Calculated properties

Ni2Ge3O8 (space group C2/m) by r2SCAN+U and HSE06 → static dielectric constant 9.7
BaLaF5 (space group P4/mmm) by r²SCAN → static dielectric constant 16.5
Na3GaS3 (space group P2_1/c) by r²SCAN → static dielectric constant 9.7
MgGa2Se4 (space group R-3m) by r2SCAN and r2SCAN+rVV10 → static dielectric constant 9.6
Ba2CuF7 (space group C2/c) by r²SCAN → static dielectric constant 11.8
KNdPdO3 (space group C2/m) by r²SCAN → static dielectric constant 12.9
Hg2AsCl2 (space group C2/m) by r2SCAN and r2SCAN+rVV10 → static dielectric constant 18.8
lapieite (CuNiSbS3) by r²SCAN → static dielectric constant 26.3
ordered Ba0.5Sr0.5MgF4 (space group I-4) by r²SCAN → static dielectric constant 9.9
CaSi2B2O8 (space group P-1) by r²SCAN → static dielectric constant 15.9 [experiment: CaSi2B2O8 (Pnma): static permittivity 6.74 (by parallel-plate capacitance, on a single crystal)]
Ba4La2RuSbO12 (space group C2/m) by r2SCAN and HSE06 → static dielectric constant 25.1
Cr2ReO6 (space group P4_2/mnm) by r2SCAN+U and HSE06 → static dielectric constant 15.7
Ti(CO3)2 (space group P2_1/c) by r²SCAN → static dielectric constant 17.6
KLi6IrO6 (space group R-3m) by r2SCAN and HSE06 → static dielectric constant 9.8
LaIn3S6 (space group P2_1/m) by r²SCAN → static dielectric constant 20.9
K2Zr3OF12 (space group R-3m) by r²SCAN → static dielectric constant 9.8